SevenNet-l3i5 (machine-learned potential) predicts that monoclinic potassium tetratitanate (K2Ti4O9) in C2/m (at 8 GPa) has a cell volume per atom of 12.5 Å3/atom.
DFT (PBEsol) gives HfPdAu6 in C2 a cell volume per atom of 17.0 Å3/atom.
PET-OMAD-S (machine-learned potential) gives hexagonal AlPd2Y in P6_3/mmc a cell volume per atom of 18.2 Å3/atom.
rVV10 predicts that tetragonal carbon ditelluride (CTe2) in P4_2/mnm has a cell volume per atom of 35.0 Å3/atom.
r2SCAN meta-GGA predicts that rhombohedral B5AlN4Sb2 in R3 has a cell volume per atom of 11.0 Å3/atom.
r2SCAN meta-GGA predicts that Ge3Sn4 in R3c has a cell volume per atom of 25.7 Å3/atom.
DFT (PBEsol) gives trigonal CrW2TiN4 in P3m1 (-2.4% biaxial strain in the (0001) plane) a cell volume per atom of 9.1 Å3/atom.
HSE06 hybrid DFT predicts that trigonal MnBaO2 in P3_121 has a cell volume per atom of 17.7 Å3/atom.
PET-OMat-S (machine-learned potential) gives hexagonal indium nitride a cell volume per atom of 16.1 Å3/atom. When it is measured, the volume is 15.39 Å³/atom (diffraction).
r2SCAN meta-GGA gives Na2TlFeO4 in P2/m a cell volume per atom of 12.0 Å3/atom.
rigid-ion Morse (force field) predicts that β-aluminum titanate (remark: doubtful: it relaxed to a cell whose proportions differ from the given one's by over 8%) has a cell volume per atom of 10.2 Å3/atom.
r2SCAN meta-GGA predicts that UCoP2 in P4/nmm (+2% uniaxial strain along [001]) (remark: doubtful) has a cell volume per atom of 16.2 Å3/atom.
HSEsol predicts that tetragonal Pd5NiSi3 in I-4m2 (-1.5% uniaxial strain along [100]) has a cell volume per atom of 14.4 Å3/atom.
r2SCANh gives beta-calcium nitride a cell volume per atom of 18.2 Å3/atom.
PET-OMAD-S (machine-learned potential) gives tetragonal Al5RuTi in P4/mmm (-1% biaxial strain in the (001) plane) a cell volume per atom of 15.7 Å3/atom.
r2SCAN meta-GGA predicts that triclinic MgSb4O8 in P-1 has a cell volume per atom of 14.3 Å3/atom.